1. InAl2As2Bi (space group Pm), on the lattice of InAl2As2Sb: r2SCAN calculated VBM–CBM gap 0.00 eV
2. SrMgO2 (space group I41/amd): r2SCAN average volume per atom 13.5 Å3/atom
3. RuRh3 (space group Pmmm): BEEF-vdW ΔH_f 0.02 eV atom⁻¹
4. Nb5Fe (space group P4/mmm), +0.8% biaxial strain in the (001) plane: HSE06 average volume per atom 17.2 Å3/atom
5. InGaAlP3 (space group P3m1): PBEsol (remark: without LO-TO splitting) highest phonon wavenumber at q = 0 (without LO–TO splitting) 435 1/cm
6. BaIn2O4 (space group I41/amd): SevenNet-l3i5 (machine-learned potential) average volume per atom 16.9 Å3/atom [experimental value: BaIn2O4 (P21/c): volume = 14.68 Å³/atom (diffraction)]
7. LiNiAl2 (space group Fm-3m), on the lattice of LiPtAl2: LDA magnetization M 0.00 μB/atom
8. In3Ga2AsSb4 (space group R3m), -0.75% uniaxial strain along [0001]: HISS+SOC calculated VBM–CBM gap 0.24 eV
9. Mg2GeO4 (space group I-42d): rigid-ion Morse (force field) bulk elastic modulus 104 GPa [experimental value: Mg2GeO4 (phase not stated): bulk modulus = 179 GPa]
10. Pb3Hg3Se5Te (space group P3m1): LDA average volume per atom 33.2 Å3/atom
11. LaLiAuAg (space group R3m): PBEsol Debye temperature from elastic wave velocities 150.3 K
12. CsRbCaCl4 (space group I4mm): r2SCAN harmonic average of the effective mass of holes over crystal directions 2.983 mₑ
13. V2NAs (space group P63/mmc): PET-OMAD-S (machine-learned potential) average volume per atom 11.4 Å3/atom
14. Ge2CSi5 (space group I-4): LDA calculated VBM–CBM gap 0.15 eV
15. W2N (space group P63/mmc), +1.6% biaxial strain in the (0001) plane, other dimensions held: r2SCAN density of states within about 0.2 eV of the Fermi energy 0.619 states/eV per atom, E_strained − E_unstrained 16.48 meV/atom, mean in-plane stress σ_∥ (positive = tensile) 13.06 GPa
16. zinc-blende ZnSe (space group F-43m): N12-SX (remark: without LO-TO splitting) highest phonon wavenumber at q = 0 (without LO–TO splitting) 210 1/cm [experimental value: highest zone-centre phonon = 205 cm⁻¹ (zinc blende, powder, 300 K, Raman scattering)]
17. ScHBr2 (space group P63/mmc), on the lattice of LuHBr2: rVV10 (remark: without LO-TO splitting) highest phonon wavenumber at q = 0 (without LO–TO splitting) 901 1/cm
18. SrCuH3 (space group Cmc21), at 2.5 GPa: PET-OMAD-S (machine-learned potential) average volume per atom 11.3 Å3/atom
19. TiIr2Ga (space group P4/mmm): PBEsol frequency of the lowest Γ-point optical mode (negative values denote imaginary frequencies) 72.45 1/cm
20. MgHgTe2 (space group Pmn21): HSE06 ΔH_f -0.58 eV atom⁻¹
21. V6AlGa (space group Pm-3): r2SCAN average volume per atom 13.5 Å3/atom
22. VTeSe (space group P2/m): HSE06+D3(BJ) calculated VBM–CBM gap 0.00 eV
23. AgAlO2 (space group P63/mmc), +1% uniaxial strain along [0001]: MS-PBEl average volume per atom 11.3 Å3/atom [experimental value: unstrained AgAlO2 (P63/mmc): volume = 11.09 Å³/atom (diffraction)]
24. MgHg3SSe2Te (space group Cm), +1.2% biaxial strain in the (100) plane: r2SCAN frequency of the lowest Γ-point optical mode (negative values denote imaginary frequencies) 21.18 1/cm